DFT results

PBEsol predicts that Na4SSe [P4/mmm] (-2% biaxial strain in the (001) plane) (remark: doubtful) has a hole effective mass m_h* harmonically averaged over directions of 1.488 m_0.

HSE06@PBE predicts that InGaO3 [C2/m] has a calculated bandgap of 3.03 eV. In the lab, it shows a band gap of 3.3 eV (β-Ga2O3 type, approximate).

PBE predicts that a two-dimensional (2D) nanosheet of GeSSe (using the SnSSe cell parameters) (remark: doubtful) has an electron affinity (EA) of 6.25 eV.

PBEsol gives TaC [Fm-3m] (using the VC cell parameters) a C44 of 241.9 GPa, a Poisson's ratio ν_H in the Hill approximation of 0.290, a polycrystalline longitudinal elastic wave velocity v_l of 8.475 km/s, a S-wave velocity of the polycrystalline material of 4.607 km/s and a θ_D from elastic constants of 741.9 K. Measurements on unstrained TaC (face centered cubic, Fm-3m) find a Poisson's ratio of 0.24. Measurements on unstrained TaC (rock salt, Fm-3m) find a Debye temperature of 590 K (powder, calorimetric, specific heat).

r2SCAN predicts that ZrTi3O8 [Cm] (at 20 GPa) (remark: doubtful) has a m_e* of 2.11 m_0.

PBEsol predicts that PtPbSTe [R3m] has a calculated bandgap of 0.00 eV.

PBE predicts that SrPbTi2O6 [Pmm2] (ε_biax = -2.25% in the (010) plane) has a calculated minimum vertical band gap of 1.972 eV.

PBEsol predicts that VGeAl [Fdd2] has a formation energy of -0.30 eV atom⁻¹.

PBEsol gives BiSbTe3 [R3m] (under 6 GPa pressure) a volume change of -8.402 %.

PBEsol predicts that ordered W0.5Mo0.5Co3 [P-6m2] has a density of states within about 0.2 eV of the Fermi energy of 0.785 states/eV per atom, a spin polarization near the Fermi level of -6.47 % and a largest single-site spin moment (m_max) of 0.308 μB.

SevenNet-l3i5 (machine-learned potential) predicts that NaEuTl2 [P4/mmm] has a minimum optical phonon frequency ω_min at the Γ point (imaginary modes negative) of 37.04 cm⁻¹.

PBEsol gives Ga2AlN3 [P3m1] (P3m1 configuration, 33% heteroatomic pairs) a calculated density of 5.213 g/cm³, an avg. NN distance r_NN of 1.919 Å, a lattice constant a of 3.158 Å and a c of 15.38 Å.

PBEsol gives AgCuCl2 [R-3m] (under 4 GPa pressure) an atomic volume of 16.8 Å^3/atom.

PBEsol predicts that ThCr2Si2-type LaCo2P2 [I4/mmm] (using the SrCo2P2 cell parameters) has an avg. NN distance r_NN of 2.387 Å and a mean distance between the lanthanum site and the 22 closest atoms of 3.425 Å.

SCAN gives Au2AlSn [P-6m2] (-1.5% uniaxial strain parallel to [0001]) an atomic volume of 20.0 Å^3/atom.

r2SCAN gives W3Ta5 [P2/m] (+1.5% shear strain between [001] and [010]) an avg. NN distance r_NN of 2.756 Å, a minimum first-shell coordination distance d_min of Ta of 2.750 Å and a maximum distance from Ta to its first-shell neighbors of 3.326 Å.

PBEsol gives ordered Sn0.375Si0.125Ge0.5 [P-43m] (remark: doubtful) a density of states within about 0.2 eV of the Fermi energy of 0.028 states/eV per atom.

PBE predicts that Rb3As5O9 [P31m] (remark: doubtful) has a hole effective mass m_h* harmonically averaged over directions of 2.060 m_0.

PBE predicts that InSbTe3 [Cc] (using the BiSbTe3 cell parameters) has an avg. NN distance r_NN of 2.830 Å and a mean distance between the indium site and the 6 closest atoms of 3.300 Å.

PBE+D3(BJ) predicts that rutile WO2 has a calculated density of 10.69 g/cm³, an avg. NN distance r_NN of 1.978 Å, a lattice constant a of 4.987 Å, a c of 2.695 Å and a minimum pair distance r_min around W sites of 1.978 Å. In the lab, WO2 (monoclinic, P21/c) shows a density of 10.82 g/cm³ (X-ray density).

PET-MAD-S 1.6 (machine-learned potential) gives TaSbO5 [I4mm] (under 20 GPa pressure) an atomic volume of 15.4 Å^3/atom.

PBEsol predicts that Rh5B4 [P6_3/mmc] (ε = -1.5% along [11-20], all other strain components zero) has an E_strained − E_unstrained of 3.250 meV atom⁻¹ and a uniaxial stress (+ tensile, − compressive) of -6.145 GPa.

r2SCAN+rVV10 gives PbZrNAs [P3m1] (using the PbVNAs cell parameters) a calculated bandgap of 0.00 eV.

LDA gives half-Heusler ScNiBi [F-43m] (-2.4% biaxial strain in the (001) plane) an atomic volume of 18.4 Å^3/atom.

revPBE gives Y2Al3N5 [R-3m] a calculated bandgap of 0.67 eV.

HSE06@PBE gives beta-GaS (-2.25% biaxial strain in (0001), no Poisson relaxation) a calculated minimum vertical band gap of 3.089 eV. Experimentally, unstrained GaS (hexagonal, P63/mmc) has a smallest direct gap of 3.05 eV.

LDA gives Li3Au [Fm-3m] a density of states within about 0.2 eV of the Fermi energy of 0.327 states/eV per atom, an avg. Fermi velocity v_F of 7.218 10⁵ m/s, a G_Hill of 12.04 GPa, an E_Hill of 33.03 GPa, a C11 of 45.51 GPa and a C12 of 41.56 GPa.

PBE gives InGa2Al2Sb5 [Cm] (+2.4% biaxial strain in the (010) plane) an atomic volume of 32.4 Å^3/atom.

SCAN predicts that PbMgZr2O6 [P4/mmm] has a calculated minimum vertical band gap of 2.586 eV.

r2SCAN+D3(BJ)-ATM predicts that ordered Mg0.5Zn0.5O [C2/m] has an atomic volume of 9.4 Å^3/atom.

vdW-DF-cx predicts that GeSn3O4 [P4mm] (remark: doubtful) has a hole effective mass m_h* harmonically averaged over directions of 0.957 m_0.

PBEsol gives Li2TaNbO6 [R3] an atomic volume of 10.6 Å^3/atom.